Calculated properties

ScBiS3 (P-1) by HSE06 -> calculated lowest direct bandgap 2.454 eV
monoclinic Ge8Pd3Pt3 (P2/m), ordered, space group P2/m, 100% unlike pairs by GGA-PBEsol -> formation energy -0.37 eV per atom
orthorhombic LaP4ScY2 (Imma), (001)-plane biaxial strain: -2.25% by SOGGA11 -> calculated Eg 0.00 eV
orthorhombic Co4MoRhRuTa (Amm2), uniaxially strained by +3% along [100], zero transverse strain by HISS -> electronic DOS in a window of about ±0.2 eV centered on the Fermi energy 0.366 states/eV per atom
rhombohedral BaP2Ti (R-3m), cell parameters taken from BaHfP2 by GGA-PBEsol -> elastic constant C13 36.75 GPa, elastic constant C33 117.9 GPa, elastic constant C44 44.42 GPa, polycrystalline Poisson's ratio ν (Hill average) 0.239, aggregate compressional wave velocity VP 4.825 km/s, speed of sound (shear waves, polycrystal) 2.825 km/s
rocksalt lutetium bismuthide (Fm-3m) by rev-vdW-DF2 -> electronic DOS in a window of about ±0.2 eV centered on the Fermi energy 0.150 states/eV per atom
triclinic C6H10Cl4N4Pd (P-1) by rVV10 -> average volume per atom 12.4 Å3/atom
rhombohedral AuCu3DyIn (R3m) by GGA-PBEsol -> total magnetic moment per atom 0.81 μ_B/atom
monoclinic In3N5Sc2 (C2/m), uniaxial [001] strain of +3% by r²SCAN -> average volume per atom 12.4 Å3/atom
tetragonal Hf2IrSi2 (P4/mbm), under +4.5% shear between [100] and [001] by GGA-PBEsol -> electronic DOS in a window of about ±0.2 eV centered on the Fermi energy 0.415 states/eV per atom, E_strain 13.22 meV atom⁻¹, shear component of the stress tensor 5.830 GPa
Si4H8N2S2 (C2/c), -3% biaxial strain in the (100) plane, other dimensions held by LDA (remark: doubtful) -> hole effective mass (harmonic mean over directions) 3.981 m_e
Ge3SSe3Te2 (P3m1) by N12-SX -> calculated Eg 0.00 eV
R-Nb2O5 (C2/m), -1.2% uniaxial strain along [001] by PET-OMat-S+D3(BJ) (machine-learned potential) -> E_strain 1.495 meV atom⁻¹, tension-positive uniaxial stress -2.740 GPa
tetragonal AgAlPbTe4 (I-4) by GGA-PBEsol -> electronic DOS in a window of about ±0.2 eV centered on the Fermi energy 0.174 states/eV per atom
SnGeO2 (Pc) by DD-RSH-CAM -> calculated lowest direct bandgap 3.161 eV, median of the optical transition energies 5.965 eV
NaMoTl2F6 (Fm-3m) by HSE06 -> unit cell dimension a 8.708 Å, crystal density 6.455 g cm⁻³, mean nearest-neighbour distance 2.285 Å [experiment: a = 8.64 Å (powder, X-ray diffraction), density 6.45 g/cm³ (elpasolite, powder)]
Pd2PtCd2O8 (C2/m) by r²SCAN -> hole effective mass (harmonic mean over directions) 3.180 m_e, median of the optical transition energies 4.303 eV
orthorhombic FePdPt2 (Pmmm) by HSE06 -> electronic DOS in a window of about ±0.2 eV centered on the Fermi energy 0.348 states/eV per atom, spin polarization ratio near the Fermi energy -19.97 %, maximum atom-resolved spin moment 3.730 μB
rhombohedral FeLa2O6Rh (R-3) by SCAN -> maximum atom-resolved spin moment 4.010 μB
T′-lanthanum cuprate by r2SCAN-L -> electronic DOS in a window of about ±0.2 eV centered on the Fermi energy 0.112 states/eV per atom
monoclinic selenium dioxide (Cc) by LAK -> hole effective mass (harmonic mean over directions) 2.688 m_e
Cs2RbCuF6 (Fm-3m) by vdW-DF-cx -> maximum atom-resolved spin moment 1.050 μB
CuGa4MnSe8 (R3m), +1.5% biaxial strain in the (0001) plane by SevenNet-0 (machine-learned potential) -> E_strain 3.417 meV atom⁻¹, half-trace of the in-plane stress tensor (compression negative) 1.643 GPa
monoclinic C2F2O4Xe (C2/m), at a pressure of 0.5 GPa by v2-sregTM (remark: doubtful) -> hole effective mass (harmonic mean over directions) 4.718 m_e